Calculated properties

DFT-PBEsol predicts that PbSnSeTe (space group P4mm) has a cell parameter a of 4.388 Å, a length of lattice vector c of 12.46 Å, a ρ_calc of 7.369 g cm⁻³, an average nearest-neighbor distance of 2.984 Å, a shortest Se nearest-neighbour distance of 2.855 Å and a maximum distance from Se to its first-shell neighbors of 3.189 Å. DFT-PBEsol gives UIr (space group P21/c, no. 14) a cell parameter a of 5.595 Å, a lattice constant b of 10.25 Å, a length of lattice vector c of 5.538 Å, a ρ_calc of 18.29 g cm⁻³, an average nearest-neighbor distance of 2.707 Å and a conventional unit cell angle β of 100.2 deg. When it is measured, b = 10.59 Å (on the paper's own axes).